Simulation summary

| Formula | Symmetry | Case | Theory | Remark | Result | experiment |
|---|---|---|---|---|---|---|
| MoNi2 | P6/mmm, #191 | - | WC | - | volume 12.0 Å³/atom | - |
| SrCuO6I | P312, #149 | - | PBEsol | - | volume 13.6 Å³/atom | - |
| Mg2ScGe | P4/mmm, #123 | - | LDA | - | density of states within about 0.2 eV of the Fermi level 0.343 states/eV per atom; mean Fermi velocity 6.709 10⁵ m/s | - |
| Sn5SSe4 | I4/mmm, #139 | - | LDA | doubtful: it includes the strain energy of another functional's geometry | formation energy -0.45 eV/atom | - |
| HfV3C2N2 | P3m1 | on the lattice of HfTa3C2N2 | HSE06 | - | magnetic moment 0.60 μB/atom | - |
| HfV2TaC4 | Pmm2, #25 | - | SOGGA | - | formation energy -0.61 eV/atom | - |
| ZrNbSn2Sb2 | P4mm | - | PBEsol | - | elastic constant C33 225.1 GPa; elastic constant C44 61.14 GPa; Poisson's ratio (Hill average) 0.234; longitudinal speed of sound in a polycrystal 4.908 km/s; transverse speed of sound in a polycrystal 2.894 km/s; elastic Debye temperature 339.2 K | - |
| Be5S4Te | I-4m2, #119 | - | HSE06 | - | formation energy -0.97 eV/atom | - |
| Sr2PdPtH8 | C2/m, #12 | - | N12 | - | electron effective mass 0.32 m_e | - |
| Hf2TiS5Se | Cm, #8 | +1.5% [100] uniaxial strain | rVV10 | without LO-TO splitting | highest zone-center phonon 325 cm-1 | - |
| CuAuSn | P4/nmm, #129 | - | r2SCAN+rVV10 | - | volume 19.2 Å³/atom | - |
| Ga2Al3P3As2 | R3m, #160 | biaxially strained by +0.5% in the (0001) plane | HSEsol | - | calculated band gap 1.85 eV | - |
| Ti2NbV2Fe | C2/m, #12 | biaxially strained by -3% in the (100) plane | r2SCAN | without LO-TO splitting | highest zone-center phonon 399 cm-1 | - |
| Li7O2Cl3 | I4/mmm, #139 | - | WC | - | electron effective mass 0.50 m_e | - |
| Ba2SrCu3O6 | C2/m, #12 | - | HSE06 | - | density of states within about 0.4 eV of the Fermi level 0.149 states/eV per atom; energy of mixing from SrCuO2 and BaCuO2 in the P4/mmm structure 10.86 meV/atom | - |
| Zn7Se3Te4 | R3m, #160 | - | HSE06 | - | formation energy -0.70 eV/atom | - |
| NaAlVO4 | I-4, #82 | - | LDA | - | density of states within about 0.2 eV of the Fermi level 0.594 states/eV per atom; spin polarisation near the Fermi level 99.99 %; largest spin moment on one atom 0.879 μB | - |
| Sc4PAsBi2 | P2/m, #10 | sheared by +1.8% between the [010] and [001] axes | r2SCAN | without LO-TO splitting | highest zone-center phonon 281 cm-1 | - |
| SiGe | Pmma, #51 | biaxially strained by +1.5% in the (010) plane | r2SCAN | - | lattice constant a 3.980 Å; lattice constant b 3.902 Å; lattice constant c 5.627 Å; density 3.828 g/cm³; mean distance to the nearest neighbour 2.404 Å; shortest distance from Si to its first shell of neighbours 2.397 Å | - |
| In2S3 | I41md | - | r2SCAN | - | volume 30.8 Å³/atom | In2S3 (R-3c): volume 21.83 Å³/atom (diffraction) |
| NaBeP | P63/mmc, #194 | - | BEEF-vdW | - | formation energy -0.48 eV/atom | - |
| SrHgIn2Ge | I4mm, #107 | biaxially strained by -0.8% in the (110) plane | r2SCAN | - | energy relative to the unstrained cell 0.455 meV/atom; mean in-plane stress, positive in tension -0.433 GPa | - |
| Mg4PdIn | I422, #97 | - | PET-OMat-S (machine-learned potential) | - | elastic constant C44 19.80 GPa; Poisson's ratio (Hill average) 0.392 | - |
| La6FeRuBi2 | R3m, #160 | - | PBEsol | - | density of states within about 0.4 eV of the Fermi level 0.803 states/eV per atom; highest zone-centre vibration of the computed cell 204.4 cm⁻¹ | - |
| CsKTl2Pb2 | P4mm, #99 | - | r2SCAN | - | shear modulus (Hill average) 6.55 GPa; Young's modulus (Hill average) 16.92 GPa; elastic constant C11 26.75 GPa; elastic constant C12 10.49 GPa; elastic constant C13 9.28 GPa; elastic constant C33 15.67 GPa | - |
| SrInF6 | Fm-3m, #225 | - | HSE06 | - | density of states within about 0.2 eV of the Fermi level 1.817 states/eV per atom; shear modulus (Hill average) 8.80 GPa; Young's modulus (Hill average) 23.64 GPa; elastic constant C11 61.49 GPa; elastic constant C12 6.85 GPa; elastic constant C44 3.11 GPa | - |
| RuCoPbO6 | P312, #149 | at 4 GPa | r2SCAN | - | lowest optical phonon at the zone centre (negative if imaginary) 108.2 cm⁻¹ | - |
| Al2BAs3 | I-4m2 | -0.75% biaxial strain in the (001) plane | PET-OMAD-S+D3(BJ) (machine-learned potential) | - | volume 18.9 Å³/atom | - |
| Ti2Ag | I4/mmm, #139 | -1% [001] uniaxial strain | SevenNet-l3i5 (machine-learned potential) | - | volume 17.4 Å³/atom | - |
| Au2CaSiTe4 | I-42m, #121 | - | r2SCAN | - | calculated smallest direct gap 0.688 eV | - |
| Ca2ZrTiO6 | C2/m, #12 | same cell size and shape as Sr2ZrTiO6 | r2SCAN | doubtful: two programs disagree under PBEsol | lowest optical phonon at the zone centre (negative if imaginary) -76.83 cm⁻¹ | - |
| Zr3FeO | Pm-3m, #221 | - | PBEsol | not the ground state; without LO-TO splitting | highest zone-center phonon 571 cm-1 | - |